First-principles data

hybrid DFT (HSE06) gives Pd1 Ru1 Ti4 [P4/mmm] (remark: without LO-TO splitting) a highest phonon wavenumber at q = 0 (without LO–TO splitting) of 356 cm^-1.
Experiment gives BaTiO3 (R3m) a highest zone-centre phonon of 522 cm⁻¹ (single crystal, Raman scattering). DFT (PBEsol) gives rhombohedral BaTiO3 [R3m] (remark: without LO-TO splitting) a highest phonon wavenumber at q = 0 (without LO–TO splitting) of 513 cm^-1.
In the lab, unstrained Te1 Zn1 (zinc blende, F-43m) shows a highest zone-centre phonon of 177 cm⁻¹ (single crystal, 300 K, off-resonance Raman). SevenNet-0+D3(BJ) (machine-learned potential) predicts that Te1 Zn1 [P6422] (+2.4% isotropic strain within the (11-20) plane) (remark: without LO-TO splitting) has a highest phonon wavenumber at q = 0 (without LO–TO splitting) of 166 cm^-1.
PET-OMat-S (machine-learned potential) gives Cd3 Se2 Te3 Zn2 [Imm2] (-1% isotropic strain within the (010) plane) (remark: without LO-TO splitting) a highest phonon wavenumber at q = 0 (without LO–TO splitting) of 190 cm^-1.
rVV10 gives Ga2 S3 Te1 Tl2 [P3m1] (under 1 GPa) (remark: without LO-TO splitting) a highest phonon wavenumber at q = 0 (without LO–TO splitting) of 256 cm^-1.
AM05 gives Al1 Au1 Ca1 Si2 [I-4m2] (remark: without LO-TO splitting) a highest phonon wavenumber at q = 0 (without LO–TO splitting) of 477 cm^-1.
DFT (PBEsol) gives Al1 As4 Ga2 In1 [Pmm2] (+1.6% isotropic strain within the (100) plane) (remark: without LO-TO splitting) a highest phonon wavenumber at q = 0 (without LO–TO splitting) of 357 cm^-1.
DFT (r2SCAN) predicts that Ga2 In3 P2 Sb3 [C2] (-1.6% isotropic strain within the (010) plane) (remark: without LO-TO splitting) has a highest phonon wavenumber at q = 0 (without LO–TO splitting) of 341 cm^-1.
DFT (r2SCAN) gives Ge4 S1 Se1 Te2 [R3m] (remark: without LO-TO splitting) a highest phonon wavenumber at q = 0 (without LO–TO splitting) of 238 cm^-1.
PET-OMat-S (machine-learned potential) predicts that Br4 Rb2 Te1 [I4/mmm] (in the Rb2SeBr4 lattice) (remark: without LO-TO splitting) has a highest phonon wavenumber at q = 0 (without LO–TO splitting) of 157 cm^-1.
BEEF-vdW gives B19 TiPt (remark: without LO-TO splitting) a highest phonon wavenumber at q = 0 (without LO–TO splitting) of 242 cm^-1.
DFT (r2SCAN) gives A15 V3Al (uniaxial [110] strain of -0.75%) (remark: doubtful: the cells may differ in a second way, such as a distortion that only some of them made, so their differences needn't come from the stated change; without LO-TO splitting) a highest phonon wavenumber at q = 0 (without LO–TO splitting) of 369 cm^-1.
DFT (r2SCAN) gives RbKBaSrBr6 [R3] (on the lattice of RbKBaSrI6) (remark: without LO-TO splitting) a highest phonon wavenumber at q = 0 (without LO–TO splitting) of 115 cm^-1.
hybrid DFT (HSE06) gives Sn6SiO8 [F-43m] (at 10 GPa) (remark: without LO-TO splitting) a highest phonon wavenumber at q = 0 (without LO–TO splitting) of 942 cm^-1.
SevenNet-l3i5 (machine-learned potential) predicts that Al1 C2 Se1 Ti4 [P-6m2] (remark: without LO-TO splitting) has a highest phonon wavenumber at q = 0 (without LO–TO splitting) of 551 cm^-1.
DFT (r2SCAN) gives Co1 Cu1 Ga1 Sc1 [F-43m] (remark: doubtful: a missing or small moment may come from starting with too little spin, or none; without LO-TO splitting) a highest phonon wavenumber at q = 0 (without LO–TO splitting) of 277 cm^-1.
r²SCAN+D3(BJ) predicts that MgIn2SiO6 [R-3] (remark: without LO-TO splitting) has a highest phonon wavenumber at q = 0 (without LO–TO splitting) of 753 cm^-1.
DFT (r2SCAN) gives LaAg2Al2 [I4/mmm] (at 3 GPa) (remark: without LO-TO splitting) a highest phonon wavenumber at q = 0 (without LO–TO splitting) of 357 cm^-1.
hybrid DFT (HSE06) predicts that Pt2 Ru1 [Immm] (remark: without LO-TO splitting) has a highest phonon wavenumber at q = 0 (without LO–TO splitting) of 170 cm^-1.
r²SCAN+D3(BJ) predicts that Ba1 Br1 O6 Rb1 Sr1 [R3m] (remark: without LO-TO splitting) has a highest phonon wavenumber at q = 0 (without LO–TO splitting) of 636 cm^-1.
DFT (PBEsol) predicts that BaSrSn2Te4 [P2/m] (remark: without LO-TO splitting) has a highest phonon wavenumber at q = 0 (without LO–TO splitting) of 129 cm^-1.
r²SCAN+rVV10 gives AlB2N3 [Cm] (at 7.5 GPa) (remark: without LO-TO splitting) a highest phonon wavenumber at q = 0 (without LO–TO splitting) of 1349 cm^-1.
DFT (PBEsol) gives Sc1 Se2 Zn1 [R-3m] (remark: without LO-TO splitting) a highest phonon wavenumber at q = 0 (without LO–TO splitting) of 277 cm^-1.
hybrid DFT (HSE06) predicts that hexagonal VB2 (uniaxial [0001] strain of -1.5%) (remark: without LO-TO splitting) has a highest phonon wavenumber at q = 0 (without LO–TO splitting) of 959 cm^-1.
PET-OMAD-S (machine-learned potential) gives Hg1 K1 Li1 Te2 [I-4m2] (remark: without LO-TO splitting) a highest phonon wavenumber at q = 0 (without LO–TO splitting) of 269 cm^-1.
hybrid DFT (HSE06) predicts that MnP-type PtSi (remark: without LO-TO splitting) has a highest phonon wavenumber at q = 0 (without LO–TO splitting) of 415 cm^-1.
DFT (r2SCAN) gives Ge2 Si3 Sn5 [Imm2] (remark: without LO-TO splitting) a highest phonon wavenumber at q = 0 (without LO–TO splitting) of 399 cm^-1.
HISS gives S5 Ta2 [Cmmm] (remark: without LO-TO splitting) a highest phonon wavenumber at q = 0 (without LO–TO splitting) of 416 cm^-1.
DFT (PBEsol) gives Al4 Ga1 N5 [I4/m] (uniaxial [001] strain of +0.5%) (remark: without LO-TO splitting) a highest phonon wavenumber at q = 0 (without LO–TO splitting) of 688 cm^-1.
GFN1-xTB (tight binding) gives Ag9 Li1 [P4/mmm] (in the Ag9Cu lattice) (remark: without LO-TO splitting) a highest phonon wavenumber at q = 0 (without LO–TO splitting) of 220 cm^-1.
Experimentally, BeZn2Se3 (alloy, F-43m) has a highest zone-centre phonon of 466 cm⁻¹ (Raman backscattering). DFT (r2SCAN) predicts that BeZn2Se3 [Imm2] (remark: without LO-TO splitting) has a highest phonon wavenumber at q = 0 (without LO–TO splitting) of 484 cm^-1.
DFT (PBEsol) predicts that Br4 I2 K2 Te1 [I4/m] (in the Rb2TeBr4I2 lattice) (remark: without LO-TO splitting) has a highest phonon wavenumber at q = 0 (without LO–TO splitting) of 180 cm^-1.